Simulation summary

PBE predicts that AuSn2 in Pbca (-1.5% biaxial strain in the (001) plane) has a lattice constant a of 6.945 Å, a unit-cell edge length b of 7.053 Å, a c of 12.36 Å, a density ρ of 9.532 g/cm^3, an avg. NN distance rNN of 2.770 Å and a minimum first-shell coordination distance d_min of Au of 2.766 Å. When AuSn2 (Pbca) is measured, a = 6.898, b = 7.011, c = 11.773 Å (diffraction, on the paper's own axes). When unstrained AuSn2 (ε, orthorhombic, Pbca) is measured, the density is 10.07 g/cm³.
PBEsol predicts that Al₆GaInN₈ in Pm, No. 6 has a formation enthalpy of -1.2 eV per atom.
PET-OMat-S (machine-learned potential) predicts that a nanosheet of ordered W₀.₅Mo₀.₅S₂ (in-plane uniaxial ε = +1.5%, ⊥ shortest lattice translation) has a strain-induced change in total energy of 2.338 meV atom⁻¹ and an in-plane uniaxial stress (+ tensile, − compressive) of 1.722 N/m.
PBEsol predicts that Pt in Fm-3m has a mean density of states in a window of roughly ±0.2 eV centred on EF of 1.788 states/eV per atom, a mean Fermi speed of 4.328 10⁵ m/s, a direction-averaged ωp of 8.787 eV and a direction-averaged ρλ of 3.469 10⁻¹⁶ Ω m². Experiment gives Pt (Fm-3m) a plasma energy of 5.15 eV (fcc, optical).
r2SCAN predicts that ordered Sn₀.₅Si₀.₅O₂ in I4₁md, No. 109 (+2.4% (001) biaxial strain) has an effective mass of electrons of 0.29 m_0.
r2SCAN gives HfO₉Sr₃TiZr in Amm2, No. 38 (-1.5% (100) biaxial strain) an average volume per atom of 13 Å3/atom.
MS2 gives ordered In₀.₅Ga₀.₅As in P3m1, No. 156 (remark: doubtful: it includes the strain energy of another functional's geometry) a formation enthalpy of -0.2 eV per atom.
PBEsol gives cubic barium zirconate in Pm3̄m, No. 221 a Voigt–Reuss–Hill shear modulus of 98.26 GPa, a Young's modulus E in the Hill approximation of 245.6 GPa, a Poisson's ratio (Hill) of 0.249, a speed of sound (longitudinal, polycrystalline) of 6.849 km s⁻¹ and a polycrystalline transverse sound velocity of 3.957 km s⁻¹. Experimentally, it has a shear modulus of 103 GPa (cubic perovskite), a Young's modulus of 243 GPa and a Poisson's ratio of 0.237 (polycrystal, 96% dense, 298 K).